Computed values

* EuVO4 (I4_1/amd): rev-vdW-DF2 formation energy -2.89 eV/atom
* Be3Al2Si6O18 (P6/mcc): PBE volume 12.0 Å³/atom [lab value: volume = 11.63 Å³/atom (diffraction)]
* hexagonal perovskite Ba5Ta4O15: HSE06 static dielectric constant 43.0 [lab value: static permittivity = 28 (powder, microwave resonator)]
* sulvanite Cu3VS4 (P-43m): rVV10 formation energy -0.60 eV/atom
* La4Ni3O10 (Cmce): revPBE spin moment of Ni 1.02 μB
* paramelaconite (Cu4O3): r2SCAN+D3 calculated least direct gap 0.73 eV [lab value: Cu4O3 (paramelaconite, I41/amd): smallest direct gap = 1.37 eV (film, 300 K, UV-Vis-NIR transmission and reflectance)]
* Tl2BiP2S7 (C2/c): MS2 volume 26.4 Å³/atom [lab value: volume = 25.30 Å³/atom (175 K, diffraction)]
* diaoyudaoite (NaAl11O17): rev-vdW-DF2 calculated least direct gap 4.48 eV [lab value: band gap = 6.0 eV (β-alumina)]
* CoS2 (Pa-3): vdW-DF-cx elastic constant C33 258 GPa, elastic constant C44 80.0 GPa, elastic constant C66 80.0 GPa
* Ag8SnSe6 (Pmn21): rev-vdW-DF2 (remark: it relaxed far from the starting structure) lattice constant a 8.060 Å, lattice constant b 7.782 Å, lattice constant c 11.001 Å [lab value: a = 11.07 Å (β', 298 K, on the paper's own axes)]
* Rb(H2SeO3)(HSeO3) (P2_12_12_1): LAK calculated least direct gap 4.62 eV [lab value: optical gap = 4.84 eV (single crystal, 293 K, optical absorption edge)]
* CaFe4Sb12 skutterudite: r2SCAN0 lattice constant a 9.317 Å [lab value: a = 9.162 Å (filled skutterudite)]